GW (G0W0@PBE) run on wurtzite aluminum phosphide finished: theoretical Eg = 2.8 eV; vs measured: AlP (F-43m): band gap = 2.5 eV (0 K)
DFT (PBEsol) run on Li2TaSbO6 (No. 146) finished: directional harmonic mean hole mass ⟨1/mh*⟩⁻¹ = 2.166 m_0, Voigt–Reuss–Hill shear modulus = 104.7 GPa, E_Hill = 252.6 GPa, stiffness matrix element C11 = 260.8 GPa, stiffness matrix element C12 = 49.23 GPa
SevenNet-0 (machine-learned potential) run on InHfZr3AlN2 (P3m1) finished: formation energy = -1.1 eV per atom
DFT (PBEsol) run on Ti2TaNbAl12 (Pmmm) finished: formation energy = -0.4 eV per atom
PET-OMAD-S (machine-learned potential) run on W2MoSi6 (Fmmm), +1.6% uniaxial strain along [010] finished: energy difference ΔE with respect to the unstrained lattice = 4.795 meV atom⁻¹, uniaxial stress (+ tensile, − compressive) = 7.052 GPa
PET-OMat-S (machine-learned potential) run on Na3Hg intermetallic (No. 225) finished: volume = 30 A^3/atom
mBJ run on strontium lead tin oxide Sr2PbSnO6 (No. 225), using the Sr2TiSnO6 cell parameters finished: electron effective mass = 0.24 m_0
PBEsol0 run on chalcostibite-type copper antimony diselenide, under biaxial strain of +2.4% in the (010) plane finished: theoretical minimum direct band gap = 1.850 eV
DFT (PBEsol) run on ScCuSTe (No. 25) finished: K0 = 59 GPa
DFT (PBE) run on magnesium cadmium telluride MgCdTe2 (No. 156), shear strain of +1.5% between the [1-100] and [0001] directions finished: nearest-neighbor distance averaged over all atoms = 2.832 Å, min. Mg–1NN distance = 2.821 Å, distance from magnesium to the furthest atom in its first coordination sphere = 2.827 Å
DFT (PBE) run on GeScSbTe4, 2D form (remark: doubtful) finished: VBM depth below vacuum = 5.7 eV
DFT (r2SCAN) run on SnCSi2O8 (No. 65) finished: formation energy = -1.5 eV per atom
DFT (r2SCAN) run on Si2GeO6 (C222) (remark: doubtful) finished: directional harmonic mean hole mass ⟨1/mh*⟩⁻¹ = 3.085 m_0
RPBE run on ScTaSbP (No. 187), P-6m2-type order, 5% pairs of dissimilar atoms finished: DOS near EF (about ±0.4 eV) = 0.447 states/eV per atom
DFT (PBE) run on MnCr2CGe (No. 140) finished: volume = 11 A^3/atom
SevenNet-0 (machine-learned potential) run on titanium tantalum niobium carbide TiTaNbC3 (No. 164), P-3m1-type order, 33% pairs of dissimilar atoms finished: K0 = 279 GPa
WC run on Ti2AlSn intermetallic (No. 194) finished: DOS near EF (about ±0.2 eV) = 0.879 states/eV per atom
PBE+SOC run on Ag2CuIn intermetallic (No. 156), under 5 GPa (remark: doubtful) finished: average vF = 8.802 10⁵ m/s
GFN1-xTB (tight binding) run on CuPt-ordered In2PAs (R3m) (remark: without LO-TO splitting) finished: maximum zone-center phonon frequency (no LO-TO splitting) = 326 1/cm
DFT (r2SCAN) run on InBN2 (Cm), +3% uniaxial strain along [010] finished: energy difference ΔE with respect to the unstrained lattice = 14.73 meV atom⁻¹, uniaxial stress (+ tensile, − compressive) = 13.75 GPa
DFT (r2SCAN) run on corundum-type rhodium(III) oxide finished: electron effective mass = 2.70 m_0
DFT (PBEsol) run on magnesium cadmium zinc sulfide MgCd2ZnS4 (No. 156), under biaxial strain of +1.5% in the (0001) plane finished: energy difference ΔE with respect to the unstrained lattice = 2.961 meV atom⁻¹, mean in-plane normal stress in the tension-positive convention = 1.518 GPa
DFT (PBE) run on barium tin titanium oxide Ba3SnTi2O9 (No. 123) finished: cell length a = 4.092 Å, c = 12.23 Å, density = 6.250 g/cm3, nearest-neighbor distance averaged over all atoms = 2.186 Å, min. Sn–1NN distance = 2.046 Å, distance from tin to the furthest atom in its first coordination sphere = 2.140 Å
r²SCAN+D3(BJ) run on zirconium titanium iodide ZrTiI8 (No. 5), under biaxial strain of -0.5% in the (100) plane finished: distance from iodine to the furthest atom in its first coordination sphere = 3.027 Å, relative change in the (100) interplanar spacing = 0.179 %
SevenNet-l3i5+D3(BJ) (machine-learned potential) run on magnesium titanate (No. 221) finished: K0 = 189 GPa; vs measured: MgTiO3 (R-3): bulk modulus = 161 GPa (single crystal, high-pressure single-crystal X-ray diffraction)
DFT (PBEsol) run on indium gallium aluminum nitride InGaAl6N8 (No. 12) finished: electron effective mass = 0.35 m_0
DFT (PBE) run on barium cadmium phosphide BaCd2P2 (No. 164) finished: volume = 26 A^3/atom
MACE-MPA-0 (machine-learned potential) run on zinc gallium aluminum oxide Zn2GaAl3O8 (No. 8) finished: K0 = 181 GPa
DFT (r2SCAN) run on NbTi2VO8 (Cm) (remark: doubtful) finished: electron effective mass = 2.20 m_0
RPBE run on rock-salt vanadium monoxide (No. 225) (remark: not the ground state; doubtful) finished: formation energy = -1.4 eV per atom; vs measured: formation enthalpy = -432 kJ/mol (cubic)
TPSS run on NiAs-type nickel bismuthide (No. 194) finished: DOS near EF (about ±0.2 eV) = 0.640 states/eV per atom, average vF = 6.258 10⁵ m/s
SevenNet-0+D3(BJ) (machine-learned potential) run on indium gallium aluminum phosphide In4GaAl2P7 (No. 160) (remark: without LO-TO splitting) finished: maximum zone-center phonon frequency (no LO-TO splitting) = 420 1/cm